Task: estimate the hybrid DFT (HSE06) result for RbMnP (space group P4/nmm) (remark: doubtful: the result may owe much to the strain of another method's geometry).
Answer: density of states N(E) averaged over approximately EF ± 0.2 eV 0.257 states/eV per atom and largest on-site spin moment 3.882 μB
Experimentally, it has an ordered moment of 3.87 μB (powder, for Mn, 12.5 K, neutron diffraction).

Task: estimate the hybrid DFT (HSE06) result for FeInLa3 (space group Pm-3m).
Answer: density of states N(E) averaged over approximately EF ± 0.2 eV 0.733 states/eV per atom

Q: What does PBEsol+SOC give for Cs2I6Mo (space group P-3m1) (lattice fixed to that of Cs2UI6)?
A: The density of states N(E) averaged over approximately EF ± 0.2 eV is 0.577 states/eV per atom, the largest on-site spin moment is 1.706 μB and the magnitude of the largest atomic orbital magnetic moment is 0.094 μB.

Task: estimate the DFT-LDA result for Al4CoIr5 (space group P4/mmm).
Answer: density of states N(E) averaged over approximately EF ± 0.2 eV 0.547 states/eV per atom, spin polarisation in the vicinity of the Fermi level -59.53 % and largest on-site spin moment 1.887 μB

Q: What does rVV10 give for CdS2Sn (space group Amm2)?
A: The density of states N(E) averaged over approximately EF ± 0.2 eV is 0.202 states/eV per atom and the average electron speed at the Fermi level is 4.027 10⁵ m/s.

Task: estimate the DFT (r2SCAN) result for Nb2ScTa6 (space group P-3m1) (uniaxially strained by -1% along [11-20]).
Answer: density of states N(E) averaged over approximately EF ± 0.2 eV 1.126 states/eV per atom, elastic strain energy 0.674 meV/atom and uniaxial stress (tension positive) -1.143 GPa

Q: What does DFT (PBEsol) give for MoN4Nb3 (space group P-6m2)?
A: The density of states N(E) averaged over approximately EF ± 0.2 eV is 0.268 states/eV per atom.

Q: What does WC give for NbRh3 (space group P63/mmc)?
A: The density of states N(E) averaged over approximately EF ± 0.2 eV is 0.646 states/eV per atom.

Task: estimate the r2SCAN-L result for 1T-niobium diselenide.
Answer: density of states N(E) averaged over approximately EF ± 0.2 eV 0.635 states/eV per atom and average electron speed at the Fermi level 4.261 10⁵ m/s

Task: estimate the r2SCAN+rVV10 result for Ti2ZrSe5Te (space group P3m1) (+3% biaxial strain in the (0001) plane) (remark: doubtful: the average over energy may be far from the value at the Fermi level itself, and can even change the other way).
Answer: density of states N(E) averaged over approximately EF ± 0.2 eV 0.221 states/eV per atom

Q: What does WC give for Ga2Lu (space group P6/mmm)?
A: The density of states N(E) averaged over approximately EF ± 0.2 eV is 0.355 states/eV per atom and the average electron speed at the Fermi level is 7.246 10⁵ m/s.

Task: estimate the DFT (r2SCAN) result for AgCuCd4 (space group C2/m) (on the lattice of AgCuZn4).
Answer: density of states N(E) averaged over approximately EF ± 0.2 eV 0.183 states/eV per atom

Task: estimate the DFT (r2SCAN) result for InS2Sc (space group P-3m1).
Answer: density of states N(E) averaged over approximately EF ± 0.2 eV 0.034 states/eV per atom, Hill-averaged shear modulus GH 22.24 GPa, E_Hill 58.40 GPa, elastic stiffness coefficient c11 94.57 GPa, elastic stiffness coefficient c12 29.16 GPa and elastic stiffness coefficient c13 27.97 GPa

Q: What does DFT (r2SCAN) give for WZr6 (space group R-3)?
A: The density of states N(E) averaged over approximately EF ± 0.2 eV is 1.191 states/eV per atom.

Task: estimate the OFR2 result for Ag6InSb (space group I4/mmm).
Answer: density of states N(E) averaged over approximately EF ± 0.2 eV 0.258 states/eV per atom

Task: estimate the DFT (r2SCAN) result for S6V3W (space group R3) (lattice fixed to that of Nb3WS6).
Answer: density of states N(E) averaged over approximately EF ± 0.2 eV 0.563 states/eV per atom, spin polarisation in the vicinity of the Fermi level 24.86 % and largest on-site spin moment 1.721 μB